First-principles data

Calculations on Sc5Co2Ag (I4/mcm) with r2SCAN yield an atomic volume of 19 Å³/atom.
Calculations on LiTlThTe3 (Cmcm) with r2SCAN+rVV10 yield an average QTAIM atomic volume of Li of 3.8 Å³, an average QTAIM atomic volume of Tl of 32.4 Å³, an average QTAIM atomic volume of Th of 24.0 Å³ and an average QTAIM atomic volume of Te of 46.2 Å³.
Calculations on La2PdZn3Al4 (P-4m2) with r2SCAN yield a (ρλ)_max (worst transport axis) of 19.7 ×10⁻¹⁶ Ω m².
With r2SCAN, we obtain for BaPd3F9 (C222_1) a nearest-neighbour Pd–F distance of 1.94 Å and a nearest-neighbour Ba–F distance of 2.60 Å.
Calculations on YFe4Ge6 (I-42m) with r2SCAN yield a 4d-projected local density of states at the Fermi level per eV per yttrium atom of 0.041, a 3d-projected local density of states at the Fermi level per eV per iron atom of 0.19, a 4s-projected local density of states at the Fermi level per eV per germanium atom of 0.003 and a 4p-projected local density of states at the Fermi level per eV per germanium atom of 0.027.
With r2SCAN, we obtain for Ca3YPt8 (R3m) a density of states at the Fermi level with spin-orbit coupling of 0.89 per eV per atom and a cohesive energy with SOC of 5.33 eV/atom.
Calculations on HoRhIn (P-62m) with r2SCAN yield an atomic volume of 21 Å³/atom. In experiments on HoRhIn (P-62m), the volume is 20.72 Å³/atom (diffraction).
Calculations on Sc6CuAl3 (P2_1/m) with r2SCAN yield an atomic volume of 20 Å³/atom.
With r2SCAN+U, we obtain for Ba3Cr2TaO9 (Ama2) an electron effective mass along the c axis of 1.9 m_0 and an electron effective mass along [010] of 3.1 m_0.
Calculations on KLa5V2O13 (C2/m) with r2SCAN yield a conduction-band effective mass of 8.30 m_0.
Calculations on Ag2ZnSiO4 (I-4) with r2SCAN shifted to the HSE06 gap yield a calculated energy difference ΔE (absorption onset minus band gap) of 0.50 eV, an E_onset (direct absorption, α = 10/μm) of 4.80 eV, an α at 589 nm (direct transitions only) of 0.00 per μm and an ideal solar conversion efficiency of a 0.5 micron thick PV cell without phonon-assisted absorption of 8.4 %.
With r2SCAN, we obtain for HfZrRuRh (F-43m) a modulus of rigidity of 41.6 GPa, a tensile modulus of 116 GPa, a Poisson's ratio ν of 0.40, a density ρ of 11.4 g cm⁻³, a bulk modulus −V(∂P/∂V) of 190 GPa and a universal elastic anisotropy (AU) of 1.6.
With r2SCAN, we obtain for Cr4SnGeC2 (P-6m2) an atomic volume of 13 Å³/atom.
With r2SCAN, we obtain for Co5Si (Cmmm) a volume scaling exponent of the magnetic moment of 0.73 and a bulk modulus −V(∂P/∂V) of 182 GPa.
Calculations on V2MnRu3 (P4/mmm) with r2SCAN yield a bulk elastic modulus of 223 GPa.
With r2SCAN+rVV10, we obtain for La3CuSe6 (P2_1/m) an electron effective mass along [010] of 0.080 m_0, an effective electron mass at 6° to the [10−1] direction of 4.9 m_0 and an effective electron mass at 13° to the [101] direction of 6.5 m_0.
Calculations on K3Cu2NiF9 (C2) with r2SCAN+U yield an E_form of -2.5 eV/atom.
Calculations on Sc2Pd2Ga (Immm) with r2SCAN yield a wavelength of the reflectance dip of 450 nm and a reflectance at the local minimum of the reflection spectrum of 39 %.
With r2SCAN, we obtain for ScZrPt2Zn2 (P-3m1) a wavelength of the reflectance dip of 570 nm and a reflectance at the local minimum of the reflection spectrum of 43 %.
With HSE06, we obtain for FrMn2O4 (P-1) a calculated bandgap of 1.7 eV.
Calculations on Cs2Pa2USe6 (C2/m) with r2SCAN+rVV10 yield an E_form of -1.6 eV/atom.
With r2SCAN+rVV10, we obtain for Rb2AuBr2Cl2 (P-1) a net magnetization of 0.0 μB per atom.
With r2SCAN, we obtain for Ba3In4 (Immm) an average QTAIM atomic volume of Ba of 33.8 Å³ and an average QTAIM atomic volume of In of 43.5 Å³.
With r2SCAN, we obtain for Y2Pd3 (Immm) a Bader partial charge averaged over Y sites of 1.72 e and a Bader partial charge averaged over Pd sites of -1.14 e.